crystal, space group, case, theory, remark, result, lab value
ordered Hf0.5Zr0.5O2, I4_1/a, "(001) biaxial strain, ε = +3%", DFT (PBEsol), -, cell parameter a 5.200 Å; lattice parameter c 10.20 Å; mass density 8.038 g/cm3; mean nearest-neighbor separation 2.085 Å; d_min(Hf–first shell) 2.081 Å; first-shell Hf bond distance (max.) 2.081 Å, -
Na6SbBi, P-6m2, -, DFT (PBE), -, cell parameter a 5.424 Å; lattice parameter c 9.652 Å; mass density 3.165 g/cm3; mean nearest-neighbor separation 3.158 Å, -
InGaAlAs3, Cm, +1% uniaxial strain along [001], DFT (PBEsol), -, cell parameter a 13.60 Å; b-axis length 4.091 Å; lattice parameter c 5.867 Å; mass density 4.920 g/cm3; mean nearest-neighbor separation 2.482 Å; d_min(As–first shell) 2.452 Å, -
Na3Li3CdBr8, C2/m, -, DFT (PBEsol), -, cell parameter a 11.39 Å; b-axis length 11.40 Å; lattice parameter c 7.974 Å; mass density 3.778 g/cm3; mean nearest-neighbor separation 2.796 Å; lattice angle β of the conventional cell 134.4 deg, -
ordered Zr0.5Ti0.5Si0.5Ge0.5, Pmm2, -, DFT (PBEsol), -, cell parameter a 3.769 Å; b-axis length 3.825 Å; lattice parameter c 4.577 Å; mass density 6.036 g/cm3; mean nearest-neighbor separation 2.685 Å, -
K4PtPd, R-3m, -, DFT (PBEsol), -, cell parameter a 5.350 Å; lattice parameter c 26.21 Å; mass density 3.510 g/cm3; mean nearest-neighbor separation 3.249 Å, -
HfGeSiO6, P2, -, r2SCAN meta-GGA, -, cell parameter a 5.313 Å; b-axis length 6.090 Å; lattice parameter c 5.606 Å; mass density 3.864 g/cm3; mean nearest-neighbor separation 1.689 Å; lattice angle β of the conventional cell 117.3 deg, -
PtNiC, Fdd2, -, DFT (PBE), -, cell parameter a 8.510 Å; b-axis length 10.32 Å; lattice parameter c 6.242 Å, -
Li2PtGa, F-43m, -, DFT (PBE), -, cell parameter a 6.070 Å; mass density 8.275 g/cm3; mean nearest-neighbor separation 2.629 Å, a = 6.069 Å (diffraction)
chalcopyrite CuGaSe2, I-42d, -, DFT (PBE), -, cell parameter a 5.672 Å; lattice parameter c 11.26 Å; mass density 5.339 g/cm3; mean nearest-neighbor separation 2.440 Å, "a = 5.618 Å, density = 5.45 g/cm³ (chalcopyrite)"
AlInGa4P4As2, Cm, "(100) biaxial strain, ε = +2%", DFT (PBEsol), -, cell parameter a 6.795 Å; b-axis length 12.09 Å; lattice parameter c 6.978 Å; mass density 4.285 g/cm3; mean nearest-neighbor separation 2.410 Å; d_min(Al–first shell) 2.425 Å, -
SnCdO2, P4mm, at 3 GPa, PBE+D3(BJ), doubtful, cell parameter a 3.932 Å; lattice parameter c 4.057 Å, -